Q: What does GGA-PBEsol give for IrMo (space group R-3m) (+3% biaxial strain in the (0001) plane)?
A: The a-axis length is 2.814 angstrom, the unit cell dimension c is 13.34 angstrom, the crystal density is 15.69 g/cm^3, the average nearest-neighbor distance ⟨dNN⟩ is 2.754 angstrom, the smallest first-neighbour distance of iridium is 2.754 angstrom and the d_max from Ir to its first coordination shell is 2.814 angstrom.

Task: estimate the GGA-PBE result for Mn4PbSrO6 (space group Cmmm).
Answer: a-axis length 4.024 angstrom, unit-cell edge length b 11.50 angstrom, unit cell dimension c 7.715 angstrom, crystal density 5.681 g/cm^3 and average nearest-neighbor distance ⟨dNN⟩ 2.046 angstrom

Q: What does GGA-PBE give for TiSiC2 (space group P63mc) (+3% biaxial strain in the (0001) plane)?
A: The a-axis length is 3.334 angstrom, the unit cell dimension c is 10.11 angstrom, the crystal density is 3.414 g/cm^3, the average nearest-neighbor distance ⟨dNN⟩ is 1.937 angstrom, the smallest first-neighbour distance of titanium is 2.002 angstrom and the d_max from Ti to its first coordination shell is 2.124 angstrom.

Task: estimate the LDA result for NiCoFe2B2 (space group Fmm2) (+1.5% biaxial strain in the (001) plane).
Answer: a-axis length 4.160 angstrom, unit-cell edge length b 6.946 angstrom, unit cell dimension c 6.952 angstrom, crystal density 8.297 g/cm^3, average nearest-neighbor distance ⟨dNN⟩ 2.097 angstrom and smallest first-neighbour distance of iron 2.106 angstrom

Q: What does GGA-PBE give for Al2NP (space group R3m) (-1.5% biaxial strain in the (0001) plane)?
A: The a-axis length is 3.429 angstrom, the unit cell dimension c is 17.61 angstrom, the crystal density is 2.748 g/cm^3, the average nearest-neighbor distance ⟨dNN⟩ is 2.031 angstrom, the smallest first-neighbour distance of nitrogen is 1.910 angstrom and the d_max from N to its first coordination shell is 2.049 angstrom.

Q: What does GGA-PBEsol give for Sn7Si (space group Cm) (-1.5% biaxial strain in the (001) plane)?
A: The a-axis length is 16.51 angstrom, the unit-cell edge length b is 4.445 angstrom, the unit cell dimension c is 7.857 angstrom, the crystal density is 5.547 g/cm^3, the average nearest-neighbor distance ⟨dNN⟩ is 2.702 angstrom and the smallest first-neighbour distance of silicon is 2.620 angstrom.

Q: What does GGA-PBE give for HCdOCl (space group P63mc)?
A: The a-axis length is 3.730 angstrom, the unit cell dimension c is 10.69 angstrom, the crystal density is 4.251 g/cm^3 and the average nearest-neighbor distance ⟨dNN⟩ is 1.752 angstrom.
Experiment gives it a = 3.66 Å (Cd(OH)Cl type (C27)).

Task: estimate the GGA-PBEsol result for AlSb (aluminum antimonide) (space group F-43m) (+2.4% biaxial strain in the (111) plane).
Answer: a-axis length 6.241 angstrom, crystal density 4.068 g/cm^3, average nearest-neighbor distance ⟨dNN⟩ 2.675 angstrom, smallest first-neighbour distance of aluminum 2.675 angstrom, d_max from Al to its first coordination shell 2.712 angstrom and strain perpendicular to the (111) plane -1.311 %
Experiment gives unstrained AlSb (F-43m) a density of 4218 kg/m³ (298 K). Experiment gives unstrained AlSb (sphalerite, F-43m) a = 6.136 Å (298 K).

Q: What does GGA-PBE give for FeSr2P3 (space group P21/c)?
A: The a-axis length is 6.275 angstrom, the unit-cell edge length b is 6.833 angstrom, the unit cell dimension c is 12.56 angstrom and the conventional unit cell angle β is 91.20 °.

Q: What does PBE+U give for EuFe12Co (space group Fm-3c)?
A: The a-axis length is 11.54 angstrom.

Task: estimate the GGA-PBE result for MoWO6 (space group Fm-3m).
Answer: a-axis length 7.641 angstrom, crystal density 5.596 g/cm^3, average nearest-neighbor distance ⟨dNN⟩ 1.908 angstrom, smallest first-neighbour distance of molybdenum 1.907 angstrom and d_max from Mo to its first coordination shell 1.907 angstrom

Task: estimate the PBE+U result for BiMn7O12 (space group Cm).
Answer: a-axis length 10.72 angstrom, unit-cell edge length b 7.533 angstrom, unit cell dimension c 7.612 angstrom and conventional unit cell angle β 134.6 °
In the lab, it shows a = 7.545, c = 7.536 Å (monoclinic quadruple perovskite, 300 K, Im setting, neutron powder diffraction, on the paper's own axes).

Task: estimate the GGA-PBE result for Hg2Zn5S6Se (space group R3m) (-0.75% biaxial strain in the (0001) plane).
Answer: a-axis length 3.935 angstrom, unit cell dimension c 69.54 angstrom, crystal density 5.339 g/cm^3, average nearest-neighbor distance ⟨dNN⟩ 2.394 angstrom, smallest first-neighbour distance of mercury 2.531 angstrom and d_max from Hg to its first coordination shell 2.639 angstrom

Task: estimate the GGA-PBE result for Si5CGe4 (space group I-4m2) (+2% biaxial strain in the (001) plane).
Answer: a-axis length 3.852 angstrom, unit cell dimension c 26.52 angstrom, crystal density 3.740 g/cm^3, average nearest-neighbor distance ⟨dNN⟩ 2.319 angstrom, smallest first-neighbour distance of germanium 2.388 angstrom and d_max from Ge to its first coordination shell 2.396 angstrom

Q: What does GGA-PBE give for TiHf2N3 (space group C2/m) (Immm order)?
A: The a-axis length is 5.459 angstrom, the unit-cell edge length b is 9.454 angstrom, the unit cell dimension c is 3.158 angstrom, the crystal density is 11.16 g/cm^3 and the average nearest-neighbor distance ⟨dNN⟩ is 2.219 angstrom.

Task: estimate the GGA-PBE result for Ge2N2O (space group Imm2) (+1.5% uniaxial strain along [010]).
Answer: a-axis length 3.103 angstrom, unit-cell edge length b 9.468 angstrom, unit cell dimension c 4.901 angstrom, crystal density 4.365 g/cm^3, average nearest-neighbor distance ⟨dNN⟩ 1.811 angstrom and smallest first-neighbour distance of germanium 1.786 angstrom

Q: What does PBE+D3(BJ) give for Bi2Sb2Se3STe2 (space group Pm)?
A: The a-axis length is 7.180 angstrom, the unit-cell edge length b is 4.144 angstrom, the unit cell dimension c is 9.869 angstrom, the crystal density is 6.907 g/cm^3, the average nearest-neighbor distance ⟨dNN⟩ is 2.849 angstrom and the conventional unit cell angle β is 103.9 °.

Task: estimate the GGA-PBEsol result for Ga2InScO6 (space group Cm) (+1% biaxial strain in the (001) plane).
Answer: a-axis length 12.91 angstrom, unit-cell edge length b 3.250 angstrom, unit cell dimension c 6.007 angstrom, crystal density 5.379 g/cm^3, average nearest-neighbor distance ⟨dNN⟩ 1.929 angstrom and smallest first-neighbour distance of oxygen 1.866 angstrom

Task: estimate the GGA-PBE result for AlGaO3 (space group R32) (+1.2% uniaxial strain along [0001]).
Answer: a-axis length 4.929 angstrom, unit cell dimension c 13.53 angstrom, crystal density 5.064 g/cm^3, average nearest-neighbor distance ⟨dNN⟩ 1.917 angstrom, smallest first-neighbour distance of aluminum 1.891 angstrom and d_max from Al to its first coordination shell 2.006 angstrom

Q: What does GGA-PBEsol give for a two-dimensional structure of GaTe (gallium(II) telluride)?
A: The a-axis length is 4.106 angstrom, the unit-cell edge length b is 23.36 angstrom, the average nearest-neighbor distance ⟨dNN⟩ is 2.538 angstrom, the vertical distance between the top and bottom atoms is 5.425 angstrom, the smallest first-neighbour distance of gallium is 2.421 angstrom and the d_max from Ga to its first coordination shell is 2.679 angstrom.

Task: estimate the r²SCAN result for AlW4Nb2Ta (space group P4/mmm).
Answer: a-axis length 4.573 angstrom, unit cell dimension c 6.353 angstrom, crystal density 14.12 g/cm^3, average nearest-neighbor distance ⟨dNN⟩ 2.775 angstrom, smallest first-neighbour distance of aluminum 2.803 angstrom and d_max from Al to its first coordination shell 2.803 angstrom

Q: What does GGA-PBEsol give for a two-dimensional structure of NbHfSeSTe2?
A: The a-axis length is 7.182 angstrom, the unit-cell edge length b is 12.47 angstrom, the average nearest-neighbor distance ⟨dNN⟩ is 2.623 angstrom, the vertical distance between the top and bottom atoms is 3.841 angstrom, the smallest first-neighbour distance of hafnium is 2.511 angstrom and the d_max from Hf to its first coordination shell is 2.840 angstrom.

Task: estimate the GGA-PBE result for Pd4Y3 (space group R-3) (at 2 GPa).
Answer: a-axis length 13.17 angstrom, unit cell dimension c 5.731 angstrom, crystal density 8.014 g/cm^3, average nearest-neighbor distance ⟨dNN⟩ 2.856 angstrom, smallest first-neighbour distance of yttrium 2.854 angstrom and d_max from Y to its first coordination shell 3.456 angstrom

Task: estimate the r²SCAN result for Sn5Se4Te (space group C2/m) (at 0.5 GPa).
Answer: a-axis length 14.21 angstrom, unit-cell edge length b 4.294 angstrom, unit cell dimension c 10.52 angstrom, crystal density 6.163 g/cm^3, average nearest-neighbor distance ⟨dNN⟩ 2.978 angstrom and mean bond length between the Sn site and its 6 nearest neighbours 3.036 angstrom